DFT results

tetragonal BaTiO3 (space group P4mm), -1% biaxial strain in the (110) plane by BLYP (remark: doubtful: it relaxed to a cell whose proportions differ from the given one's by over 8%) -> mean atomic volume 14.2 Å3/atom [experiment: unstrained BaTiO3 (P4mm): volume 12.86 Å³/atom (diffraction)]
TaGe2Sb (space group P3m1, no. 156) by MACE-MPA-0 (machine-learned potential) (remark: doubtful: it includes the strain energy of another functional's geometry) -> ΔE_f 0.32 eV/atom
Pb4SSeTe2 (space group Pm, no. 6) by DFT (LDA) (remark: doubtful: it includes the strain energy of another functional's geometry) -> ΔE_f -0.36 eV/atom
PbSiS3 (space group R3c, no. 161) by DFT-PBEsol -> unit-cell parameter a 6.598 Å, unit-cell edge length c 21.26 Å, ρ_calc 4.121 g/cm3, average nearest-neighbor distance 2.217 Å, minimum first-shell coordination distance d_min of S 2.047 Å, longest center-to-vertex distance in the S coordination polyhedron 2.047 Å
InBi (indium bismuthide) (space group Pm-3m, no. 221) by DFT (r2SCAN) (remark: doubtful: it includes the strain energy of another functional's geometry) -> relative energy vs. the Immm polymorph 107.0 meV/atom
beta-germanium monotelluride by PET-OMat-S (machine-learned potential) -> polycrystalline shear modulus in the Voigt-Reuss-Hill approximation 28.86 GPa, Young's modulus (Voigt–Reuss–Hill average) 68.22 GPa, relative energy vs. the R3m polymorph 24.14 meV/atom [experiment: GeTe (R3m): shear modulus 23.4 GPa (ultrasonic pulse-echo time of flight); GeTe (rhombohedral, R3m): Young's modulus 58.5 GPa (ceramic, 300 K, derived from ultrasonic sound velocities)]
cubic perovskite yttrium orthoaluminate (space group Pm-3m, no. 221) by PBE0@PBE -> calculated E_g (direct) 6.053 eV
GaAlAsSb (space group P3m1) by DFT (r2SCAN) (remark: doubtful: so small a gap may close between the k-points) -> calculated bandgap energy 0.09 eV
fluorite-type titanium dihydride by DFT (LDA) -> electronic density of states near the Fermi level (within about 0.2 eV) 0.583 states/eV per atom, average band velocity magnitude at E_F 1.911 10⁵ m/s
Al6PN5 (space group P31m) by PBE0 -> calculated E_g (direct) 5.096 eV
B2 InY by DFT (r2SCAN) -> electronic density of states near the Fermi level (within about 0.2 eV) 0.477 states/eV per atom, average band velocity magnitude at E_F 4.850 10⁵ m/s
CdZn5S3Se3 (space group P3m1, no. 156), shear strain of +2.25% between the [1-100] and [11-20] directions by optB88-vdW -> calculated E_g (direct) 0.971 eV
Mg2LaTaO6 (space group C2/m) by DFT-PBE -> mean Mg-site bond distance (CN = 5) 2.051 Å
cubic Heusler Mn3Ge (space group Fm-3m, no. 225) by DFT (r2SCAN) (remark: doubtful) -> relative energy vs. the P63/mmc polymorph 108.1 meV/atom
TiSiO4 (titanium orthosilicate) (space group P2, no. 3), biaxial ε_∥ = +1.5%, (100) plane by B3LYP -> calculated bandgap energy 5.89 eV
CrPtTe4 (space group P2/m, no. 10) by DFT (r2SCAN) (remark: doubtful: it includes the strain energy of another functional's geometry) -> ΔE_f -0.39 eV/atom